SiC [Cm] by PBEsol → cell volume per atom 11.1 Å³ per atom [lab value: SiC (24-layer polytype, R3m): volume = 10.37 Å³/atom (diffraction)]
SnSi3CGe3 [Cm], (100)-plane biaxial strain: +0.5% by PET-OMat-S (machine-learned potential) → cell volume per atom 20.3 Å³ per atom
HfZr3O8 [Pmm2] by r²SCAN → cell volume per atom 11.2 Å³ per atom
Sr2CdReO6 [Fm-3m] by SevenNet-l3i5 (machine-learned potential) → cell volume per atom 14.4 Å³ per atom
Si2GeSn [R3m], +3% biaxial strain in the (10-10) plane by PBE → cell volume per atom 25.9 Å³ per atom
Sn2SSe3 [P-3m1], external pressure of 0.5 GPa by MACE-MPA-0+D3(BJ) (machine-learned potential) → cell volume per atom 24.4 Å³ per atom
Pb2ZrTiO6 [R3m] by SevenNet-0 (machine-learned potential) → cell volume per atom 14.0 Å³ per atom
Pt6InAs [P4/mmm] by PBE → cell volume per atom 16.3 Å³ per atom
La [Im-3m] by r²SCAN → cell volume per atom 38.3 Å³ per atom [lab value: La (Fm-3m): volume = 37.30 Å³/atom (diffraction)]
L21 NbFe2Al, (001)-plane biaxial strain: -0.75% by PBEsol → cell volume per atom 12.4 Å³ per atom
zinc-blende CdTe [F-43m], +1% biaxial strain in the (111) plane by r²SCAN → cell volume per atom 35.7 Å³ per atom [lab value: unstrained CdTe (F-43m): volume = 34.01 Å³/atom (diffraction)]
WMoO4 [P-6m2] by optB88-vdW → cell volume per atom 11.5 Å³ per atom
CuBiTe2 [P3m1] by PET-OMat-S (machine-learned potential) → cell volume per atom 33.5 Å³ per atom
B5NP2As2 [R3m] by PBE → cell volume per atom 11.5 Å³ per atom
CrVO3 [R32], +2% biaxial strain in the (0001) plane by PBE → cell volume per atom 10.0 Å³ per atom
Hf2Ti3N5 [R-3m], (0001)-plane biaxial strain: +2% by PBE → cell volume per atom 10.7 Å³ per atom
SnSiO4 [Cmmm], (010)-plane biaxial strain: +2.4% by PBEsol → cell volume per atom 10.4 Å³ per atom
spinel Hf3N4 by MACE-MPA-0+D3(BJ) (machine-learned potential) → cell volume per atom 12.9 Å³ per atom [lab value: Hf3N4 (I-43d): volume = 10.75 Å³/atom (diffraction)]
Ga2Al2PSb3 [Pm] by PBE → cell volume per atom 28.0 Å³ per atom
Cd2ZnTe3 [Cm], +0.5% strain applied along the [001] axis by Stillinger-Weber (force field) → cell volume per atom 32.1 Å³ per atom
hexagonal-diamond Ge [P63/mmc] by r²SCAN → cell volume per atom 22.9 Å³ per atom [lab value: Ge (Fd-3m): volume = 22.64 Å³/atom (298 K, diffraction)]
AlAg [C2/m] by PBE → cell volume per atom 17.0 Å³ per atom [lab value: AlAg (R-3m): volume = 17.18 Å³/atom (diffraction)]
BiSbO4 [P-1], external pressure of 5 GPa by MACE-MPA-0 (machine-learned potential) → cell volume per atom 13.3 Å³ per atom [lab value: BiSbO4 (C2/c) at ambient pressure: volume = 12.86 Å³/atom (293 K, diffraction)]
CaCu5-type YNi5 by PBEsol → cell volume per atom 13.0 Å³ per atom [lab value: volume = 13.58 Å³/atom (diffraction)]
Ga3NAs2 [P3m1] by AM05 → cell volume per atom 19.2 Å³ per atom
Ba2ScBiO6 [P4/mmm] by PBE → cell volume per atom 15.5 Å³ per atom
LiF [Fm-3m], (001)-plane biaxial strain: +0.5% by r²SCAN → cell volume per atom 8.2 Å³ per atom [lab value: unstrained LiF (Fm-3m): volume = 8.17 Å³/atom (diffraction)]
SnGeSe2 [Pmn2_1], (010)-plane biaxial strain: +1.2% by rev-vdW-DF2 → cell volume per atom 25.9 Å³ per atom
CaMgZn4As4 [P2/m] by PBE → cell volume per atom 20.8 Å³ per atom
Cu3In2AlO6 [C2/m] by SevenNet-0 (machine-learned potential) → cell volume per atom 12.9 Å³ per atom
HfTiO4 [Pmmm], (001)-plane biaxial strain: -1% by r²SCAN → cell volume per atom 11.3 Å³ per atom
CsLiZnF4 [P4/mmm], at 8 GPa by PBE+D3 → cell volume per atom 14.3 Å³ per atom